Computed values

CdZn2SSe2 (space group P3m1), external pressure of 0.5 GPa by HSE06@PBE => calculated lowest direct band-gap energy E_dir 2.249 eV
fcc Ir (space group Fm-3m), at 10 GPa by MS2 => mean atomic volume 14 Å³/atom [observed: Ir (Fm-3m) at ambient pressure: volume 14.15 Å³/atom (diffraction)]
Pt3NiSi4 (space group Pm), biaxial ε∥ = +3%, (001) plane by PBE => longest Ni bond length in the first coordination shell 2.908 Å, strain perpendicular to the (001) plane -2.823 %
zinc-blende SiGe by AM05 => mean atomic volume 22 Å³/atom
BaPbHf2O6 (space group P4/mmm), biaxial ε∥ = -0.8%, (001) plane by PBEsol => mean atomic volume 14 Å³/atom
LuYCo8C8 (space group P-4m2) by PBE => cell length a 4.809 Å, cell length c 7.080 Å
In4Ga3AlN8 (space group Pm), shear strain of +3% between the [001] and [010] directions by PBE => harmonic mean of the directional hole effective masses 0.196 m_0, strain-induced change in total energy 2.355 meV atom⁻¹, σ_shear 1.839 GPa
B2 FeAl, external pressure of 7.5 GPa by PBEsol => net magnetization 0.3 Bohr magnetons per atom